DFT results

- Cd2ZnI6 (P-3m1): HSE06@PBE calculated band gap 2.56 eV
- trigonal C2GePb3 (P3m1), at 1 gigapascals: MACE-MPA-0 (machine-learned potential) volume 22.4 Å³/atom
- wurtzite Si0.5Ge0.5: SevenNet-l3i5 (machine-learned potential) bulk modulus 72 GPa
- cubic Al3Fe (Pm-3m): PBE (remark: doubtful) lattice constant a 3.795 Å, density 4.155 g/cm³, mean distance to the nearest neighbour 2.684 Å, shortest distance from Fe to its first shell of neighbours 2.684 Å, longest distance from Fe to its first shell of neighbours 2.684 Å; vs measured: Al3Fe (C2/m): density = 3.89 g/cm³
- orthorhombic Nb2O5 (Pmmn), under uniaxial strain of +2% in the [001] direction, other dimensions fixed: PBEsol (remark: without LO-TO splitting) top optical phonon 951 cm-1; vs measured: unstrained Nb2O5 (H, P2/m): highest zone-centre phonon = 995 cm⁻¹ (298 K)
- orthorhombic CoNb2O8V (Cmm2): PBE+U lattice constant a 6.620 Å, lattice constant b 6.745 Å, lattice constant c 6.181 Å
- tetragonal HfO8Ti2W (P-4m2): PBEsol calculated band gap 0.00 eV
- ZrTiO4 (P-4m2), at 2 GPa: PBEsol change in volume -1.105 %
- hexagonal MoN2Zr (P-6m2): PBEsol volume 10.9 Å³/atom
- monoclinic HfN2Nb (C2/m), fixed HfZrN2 cell: WC density of states within about 0.2 eV of the Fermi level 0.228 states/eV per atom
- trigonal CHfNZr (P3m1), -1.2% [1-100] uniaxial strain: r2SCAN volume 12.2 Å³/atom
- rhombohedral ordered ZnSn0.5Ge0.5O3 (R3), under biaxial strain of +1% in the (0001) plane: PBE strain normal to the (0001) plane -0.820 %
- orthorhombic BGa2P3 (Imm2), under biaxial strain of +3% in the (001) plane: r2SCAN+D4 volume 17.5 Å³/atom
- monoclinic ordered Cd0.5Zn0.5O (Cm), ordering with P1 symmetry, 54% of pairs unlike: r2SCAN energy relative to the Cm order with 58% unlike pairs 6.218 meV/atom
- α′-Ag3In (Pm-3m): WC (remark: without LO-TO splitting) top optical phonon 167 cm-1
- Ti2CN (R-3m): r2SCAN density of states within about 0.2 eV of the Fermi level 0.304 states/eV per atom, mean Fermi velocity 6.463 10⁵ m/s
- rhombohedral ordered InAl0.75Ga0.25O3 (R3): SevenNet-l3i5 (machine-learned potential) energy of formation -2.09 eV/atom
- tetragonal BiCa3O7V (I4mm): PBE density of states within about 0.4 eV of the Fermi level 0.190 states/eV per atom, spin polarisation near the Fermi level 62.76 %
- hexagonal CSi (P63/mmc): r2SCAN volume 8.3 Å³/atom; vs measured: CSi (24-layer polytype, R3m): volume = 10.37 Å³/atom (diffraction)
- trigonal ordered Cd0.5Zn0.5Te (P3m1): MACE-MPA-0 (machine-learned potential) volume 33.2 Å³/atom
- tetragonal Ba3Hf2O9Zr (P4/mmm), -3% [001] uniaxial strain: PET-MAD-S 1.6+D3(BJ) (machine-learned potential) energy relative to the unstrained cell 14.05 meV/atom, uniaxial stress, positive in tension -10.70 GPa
- tetragonal SeTl (I4/mcm): r2SCAN density 8.429 g/cm³, mean distance to the nearest neighbour 3.007 Å, lattice constant a 12.61 Å, lattice constant c 5.620 Å, mean distance from the Se site to its first shell of neighbours 2.743 Å; vs measured: SeTl (tetragonal, I4/mcm): density = 8.2 g/cm³
- cubic perovskite BaNbO3 (Pm-3m): AM05 density of states within about 0.2 eV of the Fermi level 0.245 states/eV per atom
- tetragonal AgF6PdRb2 (I4/mmm), -3% [001] uniaxial strain: PBEsol (remark: doubtful) shortest distance from Ag to its first shell of neighbours 2.198 Å, longest distance from Ag to its first shell of neighbours 2.276 Å